Simulation summary

At the r2SCAN+rVV10 level, PdMgCa (Pnma) shows a shear modulus of 22.9 GPa and a Young's modulus of 61 GPa.
According to r2SCAN meta-GGA, ordered NiSn$_{0.5}$Si$_{0.5}$ (Pbcm) has a density of 7.64 g/cm³, an energy above competing phases of 90 meV/atom, a cohesive energy of 4.61 eV/atom and a states at Fermi level of 0.40 per eV per atom.
At the HSE06 hybrid DFT level, Ba$_2$PCl (R$\bar{3}$m) shows a volume of 36 Å³/atom. In experiments on it, the volume is 35.15 Å³/atom (diffraction).
According to r2SCAN meta-GGA, a (3 1 0)-oriented surface of Co$_5$SiB$_2$ (I4/mcm) has a work function of 4.8 eV.
According to r2SCAN meta-GGA, Sn$_3$Ti$_7$H$_2$ (Cmmm) has an energy of formation of -0.4 eV/atom.
At the the RPA on a reaction (on r2SCAN's orbitals) level, arsenopyrite FeAsS shows an energy to give off solid S by the RPA of 0.94 eV per S atom.
At the r2SCAN+rVV10 level, the BaF6Sn(14-50) surface (R-3) shows a surface energy of 0.5 J/m2.
At the r2SCAN+rVV10 level, Cu2ZnSiTe2Se2 (C2) shows an energy of formation of -0.3 eV/atom.